* Co3InN (Pm-3m): DFT (r2SCAN) magnetization M 0.65 Bohr magnetons per atom
* Ta₂AuAl (I4/mmm): SCAN calculated bandgap 0.00 eV
* CsKAg₂O₄ (C2), -2% biaxial strain in the (001) plane: DFT (PBEsol) mean atomic volume 21.6 Å³ per atom
* Co₄Ni₅ (I4/mmm): EAM (force field) lowest optical-branch frequency at the BZ center (negative for an imaginary mode) 170.9 cm-1
* InPO₂S₂ (P1): DD-RSH-CAM calculated bandgap 4.69 eV
* CoPdGe₄ (R3̄m), -1% biaxial strain in the (0001) plane: PET-OMat-S (machine-learned potential) strain energy per atom 1.693 meV/atom, mean in-plane stress (negative in compression) -1.639 GPa
* BeZn₃Te₄ (I4̄2m), -1% biaxial strain in the (001) plane: DFT (r2SCAN) lowest optical-branch frequency at the BZ center (negative for an imaginary mode) 63.28 cm-1, average ε_∞ 7.606, long-wavelength index of refraction (isotropic average) 2.758, Δn (n_e − n_o) 0.012
* Mg2SeTe (R-3m): B3PW91 calculated minimum direct band gap 2.538 eV
* MgTa₂O₆ (magnesium tantalate) (Amm2): MACE-MPA-0 (machine-learned potential) mean atomic volume 17.7 Å³ per atom [experimental value: MgTa2O6 (P42/mnm): volume = 11.38 Å³/atom (diffraction)]
* CsRb₂TeF (P4/mmm): DFT (r2SCAN) elastic modulus C13 8.06 GPa, elastic modulus C33 43.43 GPa, elastic modulus C44 8.26 GPa, Poisson's ratio (Voigt–Reuss–Hill average) 0.252, polycrystalline longitudinal sound velocity 2.901 km s⁻¹, isotropic aggregate V_S 1.669 km s⁻¹
* BeAg₂TiS₄ (I4̄2m): DFT (PBEsol) incompressibility 77 GPa
* Cu2InGaSe4 (I-4): DFT (r2SCAN) average ε_∞ 6.843, long-wavelength index of refraction (isotropic average) 2.616
* Cu₄SO₃ (I4̄2m): r2SCAN+D4 density of states N(E) averaged over approximately E_F ± 0.4 eV 0.501 states/eV per atom, mixing enthalpy with respect to P42/mmc CuO and P42/mmc CuS 73.15 meV/atom
* PdTeSe (P2₁/c), +1.6% uniaxial strain along [010]: DFT-LDA (remark: doubtful: this method may have relaxed the cell to another structure than the given one) mean atomic volume 21.1 Å³ per atom
* ZnV₂O₆ (zinc metavanadate) (Amm2), at 8 GPa: HSEsol calculated minimum direct band gap 3.207 eV [experimental value: ZnV2O6 (C2/m) at ambient pressure: smallest direct gap = 2.6 eV (powder, diffuse reflectance)]
* BaMgSe₂ (Cmcm): G0W0+BSE refractive index at 589 nm including excitonic effects 2.424
* TaPt₂ (Cmcm), +0.75% uniaxial strain along [100]: hybrid DFT (HSE06) (remark: without LO-TO splitting) highest-frequency Γ mode without LO–TO splitting 182 cm-1
* Al₂WO₆ (P3̄1m): hybrid DFT (HSE06) calculated bandgap 3.80 eV
* Zr₃Pt₂PdZn₃ (P6̄2m): DFT-LDA (remark: doubtful: it includes the strain energy of another functional's geometry) formation energy from the elements -0.77 eV/atom
* Cs₃Au₂I (Immm), -1% uniaxial strain along [001]: r2SCAN+SOC mean atomic volume 51.7 Å³ per atom
* ZnSnTe2 (R-3m): DFT (r2SCAN) density of states N(E) averaged over approximately E_F ± 0.2 eV 0.167 states/eV per atom
* GaSb₃STe₅ (R3m): optB88-vdW density of states N(E) averaged over approximately E_F ± 0.2 eV 0.138 states/eV per atom
* InGeGaTe3 (C2): DFT (PBEsol) density of states N(E) averaged over approximately E_F ± 0.4 eV 0.392 states/eV per atom
* Al₆PAs₅ (C222): PET-OMAD-S (machine-learned potential) Debye temperature from elastic constants 381.8 K